First-principles data

Task: estimate the LDA result for WC-type MoP ([1-100] axis strained uniaxially by +0.8%) (remark: without LO-TO splitting).
Answer: highest zone-center phonon 421 cm⁻¹
In experiments on unstrained MoP (P-6m2), the highest zone-centre phonon is 409 cm⁻¹ (single crystal, Raman at room temperature).

Task: estimate the r2SCAN+D4 result for Cd5ZnSeS3Te2 (Cm) (-1% biaxial strain in the (010) plane).
Answer: energy relative to the unstrained cell 1.313 meV/atom and mean in-plane stress, positive in tension -0.751 GPa